Calculated properties

intermetallic La4RuIr (space group Cmmm) by HSEsol => computed VBM–CBM gap 0.00 eV
Ga3BP4 (space group P-4m2) by OFR2 => computed VBM–CBM gap 0.79 eV
intermetallic AgAuSn (space group I4mm) by r²SCAN => computed VBM–CBM gap 0.00 eV
Pt7Ni2 (space group P-31m), at 2.5 GPa by PBEsol => computed VBM–CBM gap 0.00 eV
intermetallic Ir2NiAgAl4 (space group Cmmm) by r2SCAN+rVV10 => computed VBM–CBM gap 0.00 eV
indium aluminum nitride (InAlN2) (space group R-3m), ε_biax = +2.4% in the (0001) plane by HSE06 => computed VBM–CBM gap 2.67 eV [measured: Al0.5In0.5N (alloy, wurtzite, P63mc): optical gap 2.56 eV (film, sputtered on sapphire, degenerate n-type 10^20-10^21 cm-3, Burstein-Moss shifted)]
AgPdZn2 (space group P4/mmm) by WC => computed VBM–CBM gap 0.00 eV
MgAl2Se4 (space group R-3m), on the lattice of MgAl2S4 by HSE06+D3(BJ) => computed VBM–CBM gap 2.17 eV
CdZnSSe (space group P3m1), -2.4% (0001) biaxial strain, out-of-plane dimension fixed by TASK => computed VBM–CBM gap 2.70 eV [measured: Cd0.5Zn0.5S0.5Se0.5 (wurtzite, P63mc): band gap 2.45 eV (film, 300 K, optical transmission)]
strontium actinium gallium oxide (SrAcGaO4) (space group I4mm) by PBEsol => computed VBM–CBM gap 3.34 eV
scheelite-type lutetium orthovanadate (space group I4_1/a), +1% (110) biaxial strain, out-of-plane dimension fixed by HSE06 => computed VBM–CBM gap 4.14 eV [measured: unstrained LuVO4 (I41/amd): band gap 3.79 eV (normal-incidence reflectance maximum)]
zinc gallium aluminum oxide (Zn2Ga3AlO8) (space group R-3m), ε_biax = -3% in the (0001) plane by PBEsol+D3(BJ) => computed VBM–CBM gap 3.00 eV
gold calcium bismuth antimonide (Au4Ca4Bi3Sb) (space group P-43m) by vdW-DF-cx => computed VBM–CBM gap 0.00 eV
Sr2Cd2SiGe (space group P4mm) by WC => computed VBM–CBM gap 0.00 eV
IO2F (iodyl fluoride) (space group Cc) by HSE06+D3(BJ) (remark: doubtful: it relaxed to a cell whose proportions differ from the given one's by over 8%) => computed VBM–CBM gap 4.48 eV
1T-vanadium disulfide, +3.38% [11-20]/[0001] shear strain by rVV10 => computed VBM–CBM gap 0.00 eV
barium gallium oxide (Ba3Ga2O6) (space group I4/mmm) by HSE06 => computed VBM–CBM gap 2.46 eV
Ag2TeI6 (space group R-3) by HSE06+D3(BJ) => computed VBM–CBM gap 2.12 eV
calcium scandium tin oxide (CaSc2SnO6) (space group R3) by HSE06 => computed VBM–CBM gap 5.29 eV
intermetallic LiZn2GaCd (space group I-4m2) by r²SCAN => computed VBM–CBM gap 0.00 eV
cubic double perovskite Sr2MnTeO6 by PBEsol (remark: not the ground state) => computed VBM–CBM gap 0.00 eV
α-mercury sulfide by MN15-L => computed VBM–CBM gap 2.26 eV [measured: band gap 2.0 eV]
barium copper arsenide (BaCuAs2) (space group Cmcm) by HSE12 => computed VBM–CBM gap 0.00 eV
SnMo3S6Te2 (space group P3m1) by rev-vdW-DF2 => computed VBM–CBM gap 0.00 eV
CdZn3Se2Te2 (space group Cm), ε_biax = +2.4% in the (001) plane by HSE06 => computed VBM–CBM gap 1.37 eV
chlorargyrite (silver chloride), under uniaxial strain of +1.6% in the [111] direction by r²SCAN => computed VBM–CBM gap 1.45 eV [measured: unstrained AgCl (Fm-3m): band gap 3.25 eV]
O (oxygen) (space group Cmcm), 3 GPa by HSE06+D3 => computed VBM–CBM gap 2.07 eV
Pb3Sn3S2Se4 (space group P-3m1), under uniaxial strain of +1.5% in the [1-100] direction by LAK => computed VBM–CBM gap 0.20 eV
CoPt8 (space group I4/mmm) by r2SCAN+rVV10 => computed VBM–CBM gap 0.00 eV
Ba2HfS4 (space group I4/mmm), -0.75% biaxial strain in the (001) plane by HISS+SOC => computed VBM–CBM gap 2.05 eV
intermetallic V2RhPt (space group P4/mmm) by HISS => computed VBM–CBM gap 0.00 eV
magnesium copper hafnium telluride (MgCu2HfTe4) (space group I-42m) by HSE06 => computed VBM–CBM gap 1.87 eV